Calculated properties

Within PBE+D3(BJ), TlGaSeTe (P$\bar{6}$m2) ((0001) plane strained biaxially by +3%) is found to have a lattice constant a of 4.249 Å, a lattice constant c of 16.00 Å, a density of 6.380 g/cm³, a mean distance to the nearest neighbour of 2.675 Å, a shortest distance from Tl to its first shell of neighbours of 2.755 Å and a longest distance from Tl to its first shell of neighbours of 2.872 Å. vanadium-gallium (Cmmm) was studied in PBE, where its volume equals 14.0 Å³ per atom. Within PET-OMat-S (machine-learned potential), stishovite (silica) (at a pressure of 8 GPa) is found to have a volume of 7.8 Å³ per atom. As measured, SiO2 (P42/mnm) at ambient pressure has a volume of 7.77 Å³/atom (diffraction). CsI (Fm-3m) (+3% biaxial strain in the (001) plane) was studied in GW (G0W0 from PBE), where its computed smallest direct gap equals 5.868 eV. As measured, unstrained CsI (Pm-3m) has a band gap of 6.2 eV. InAlO3 (R3c) (on the lattice of ScAlO3) was studied in PBEsol, where its mean electron mass equals 0.30 electron masses. Within HSE06, hafnium titanate (Pc) is found to have a computed smallest direct gap of 4.710 eV. Ba4Ca3Mg13Ni4 (P4/m) was studied in PBE, where its largest spin moment on one atom equals 0.000 μB. Within SCAN, PtNiAl$_{3}$ (P3m1) is found to have a density of states within about 0.2 eV of the Fermi level of 0.197 states/eV per atom.